Simulation summary

| Crystal | Symmetry | Case | observed | Functional | Remark | Result |
|---|---|---|---|---|---|---|
| orthorhombic Ni5Pt6Mo(001) | Immm | 5.7 Å thick film | - | r2SCAN meta-GGA | doubtful | net magnetic moment μ 0.37 μB/atom |
| SrAlSi2 | P-3m1 | Sn substituting for Al, 5.56% Sn | - | r2SCAN meta-GGA | - | DOS within ~0.4 eV of E_F 0.172 states/eV per atom |
| cubic NiMo7 | Im-3m | neutral Ni vacancy (VNi), simulation box of 32 atoms | - | DFT-LDA | doubtful: the average over energy may be far from the value at the Fermi level itself, and can even change the other way | DOS within ~0.4 eV of E_F 0.876 states/eV per atom |
| IrInO4 | I41md | neutral Ir vacancy, 24-atom cell, from the pure elements | - | DFT (PBEsol) | - | E_f 5.77 eV |
| tetragonal Pt2Co | I4/mmm | - | - | HSE06 hybrid DFT | doubtful: it includes the strain energy of another functional's geometry | formation energy -0.42 eV per atom |
| tetragonal Sn3Pt12Sc | P4/mmm | neutral Pt vacancy (VPt) (site 5 of 5), 32-site supercell, all Δμ = 0 relative to the elemental phases | - | DFT-LDA | doubtful: it includes the strain energy of another functional's geometry | E_f 0.92 eV |
| tetragonal Al2Zn2Mg | I4/mmm | substitutional Ni impurity at the Zn site (NiZn), 1 out of 10 | - | DFT-LDA | - | DOS within ~0.4 eV of E_F 0.357 states/eV per atom |
| BaHfV2O8 | P-3m1 | - | - | DFT (PBEsol) | - | calculated widest band gap in the vicinity of the Fermi level 3.127 eV; calculated energy of the lowest unoccupied state relative to the highest occupied state 3.127 eV |
| CrP2 | C2/m | (100) surface, 7.1 Å film | - | DFT-LDA | - | workfunction 4.91 eV |
| cubic InCu2Ce | Fm-3m | - | ordered moment = 0.1 μB (for Ce) | v2-sregTM | doubtful | maximum local spin moment 0.659 μ_B |
| CaIn2TeS3 | C2 | - | - | HSE06 hybrid DFT | - | calculated electronic band gap 2.67 eV |
| monoclinic ordered Sn0.0625Ge0.75Si0.1875 | Pm | - | - | r2SCAN meta-GGA | - | calculated widest band gap in the vicinity of the Fermi level 0.285 eV; calculated energy of the lowest unoccupied state relative to the highest occupied state 0.285 eV |
| Sb4SeTe5 | Imm2 | neutral Te-on-Sb antisite (site 4 of 4), 30-atom cell | - | r2SCAN meta-GGA | - | avg. 1NN radial relaxation around the defect (+ outward, − inward) 0.139 Å; largest atomic shift in the host crystal 0.420 Å |
| hexagonal Sn6Co6Ti | P6/mmm | - | - | SevenNet-0 (machine-learned potential) | - | average volume per atom 16.1 A^3/atom |
| tetragonal Zn2BaSb2(100) | P4/nmm | 10.1 Å thick film | - | DFT-LDA | doubtful: it includes the strain energy of another functional's geometry | surface energy per unit area 0.62 J/m2 |
| triclinic Nb4Hf3C2N5 | P1 | substitutional Se impurity at the N site (SeN) (site 3 of 5), 1 out of 10 | - | GAM | doubtful: it includes the strain energy of another functional's geometry | energy of substitution 4.07 eV |
| monoclinic CuAg2FrTe2 | C2/m | - | - | r2SCAN meta-GGA | - | unit-cell edge length a 9.494 Å; b-axis length 6.125 Å; lattice parameter c 8.014 Å; crystallographic density D_x 5.399 g/cc; average nearest-neighbour interatomic distance 2.774 Å; average distance d_avg from Te to the 3 nearest atoms 2.608 Å |
| tetragonal Rh5TiSc2B2 | P4/mbm | - | - | SOGGA | - | DOS within ~0.4 eV of E_F 0.299 states/eV per atom |
| BaCa6 | R-3 | (11-20) surface, 8.2 Å film | - | AM05 | - | surface energy per unit area 0.71 J/m2 |
| tetragonal AuCuRb2Cl2Br4 | I4/mmm | - | - | r2SCAN meta-GGA | - | average volume per atom 30.0 A^3/atom |
| hexagonal Al5W | P6322 | substitutional Fe impurity at the Al site (FeAl) (site 2 of 3), 1 out of 40 | - | HSE06 hybrid DFT | - | DOS within ~0.4 eV of E_F 0.149 states/eV per atom; DOS spin polarization near E_F -10.17 %; maximum local spin moment 3.305 μ_B |
| tetragonal yttrium chromate(V) (YCrO4) | I41/amd | (110)-oriented surface, 10.0 Å thick film | - | BLYP | - | calculated electronic band gap 0.00 eV |
| cubic W3Nb | Fm-3m | - | - | r2SCAN+SOC | - | DOS within ~0.2 eV of E_F 0.377 states/eV per atom; mean Fermi speed 7.571 10⁵ m/s |
| tetragonal Rh4CrTi5 | P4/mmm | - | - | DFT (PBEsol) | - | DOS within ~0.2 eV of E_F 0.920 states/eV per atom |
| PtCo2 | - | (110)-cut slab, ~7 Å thick ({100} of the parent cubic lattice) | - | PBEsol+SOC | - | DOS within ~0.2 eV of E_F 1.183 states/eV per atom; maximum local spin moment 1.885 μ_B; maximum magnitude of the site-projected orbital moment 0.115 μ_B |
| monoclinic AlGa4InP6 | C2 | substitutional Cd impurity at the In site (CdIn), 1 out of 4 | - | HSE06 hybrid DFT | - | calculated widest band gap in the vicinity of the Fermi level 2.199 eV; calculated energy of the lowest unoccupied state relative to the highest occupied state 0.000 eV |
| tetragonal Al4Pt2RhRu | P4mm | substitutional Au impurity at the Ru site (AuRu), 1 out of 4 | - | PET-OMat-S (machine-learned potential) | - | energy of substitution 1.30 eV |
| orthorhombic La7Sr(100) | Immm | 7.4 Å thick film | - | HSE06 hybrid DFT | doubtful | DOS within ~0.2 eV of E_F 1.109 states/eV per atom |
| triclinic AlGa3AsSb3 | P1 | substitutional Te impurity at the Sb site (TeSb) (site 2 of 3), 1 out of 12 | - | r2SCAN meta-GGA | doubtful | energy of substitution 0.32 eV |
| CsCl-type rhodium aluminide | - | - | - | rVV10 | - | DOS within ~0.4 eV of E_F 0.357 states/eV per atom |
| rhombohedral indium monotelluride (InTe) | R-3m | atomically thin sheet, 1 ML | InTe (P63/mmc): band gap = 2.1 eV (film, 1 layer, scanning tunnelling spectroscopy) | HSEsol | - | calculated lowest direct bandgap 2.083 eV; directionally averaged hole effective mass (harmonic mean) 3.270 m_e |
| orthorhombic PtIr5W2 | Amm2 | neutral Pt vacancy (VPt), simulation box of 32 atoms | - | DFT-LDA | - | DOS within ~0.4 eV of E_F 0.632 states/eV per atom |